DFT results

Al2Ga6NP7 (Pm) was studied in MACE-MPA-0+D3(BJ) (machine-learned potential), where its bulk modulus B0 equals 90 GPa. Ca4SbAs (I4mm) was studied in PBE+D3, where its bulk modulus B0 equals 37 GPa. AlGaScN3 (P3m1) was studied in PBEsol, where its bulk modulus B0 equals 231 GPa. In experiments on TiSi2 (Fddd), the bulk modulus is 148.9 GPa (single crystal, Hill average of Nakamura's measured elastic constants). C40 TiSi2 (P6_222) was studied in MACE-MPA-0 (machine-learned potential), where its bulk modulus B0 equals 169 GPa. SnBr2 (P-3m1) was studied in rev-vdW-DF2, where its bulk modulus B0 equals 16 GPa. As measured, YSb (Fm-3m) has a bulk modulus of 58 GPa. Within optB86b-vdW, rock-salt YSb (Fm-3m) is found to have a bulk modulus B0 of 64 GPa. Experiment gives NbN (hexagonal epsilon-NbN, P63/mmc) a bulk modulus of 360 GPa (powder, synchrotron XRD in diamond-anvil cell). NbN (P6_3mc) was studied in PBE, where its bulk modulus B0 equals 226 GPa. Experimentally, Ag (fcc, Fm-3m) has a bulk modulus of 104 GPa (293 K, adiabatic). hcp Ag (P6_3/mmc) (hcp (A3) input geometry) was studied in GFN1-xTB (tight binding), where its bulk modulus B0 equals 113 GPa.